Simulation summary

At the MACE-MPA-0 (machine-learned potential) level, PtIrAgCu (P3m1) shows an atomic volume of 15.0 Å³/atom.

When RhBi (P63/mmc) is measured, the volume is 20.55 Å³/atom (diffraction). According to AM05, NiAs-type RhBi (P63/mmc) has an atomic volume of 20.5 Å³/atom.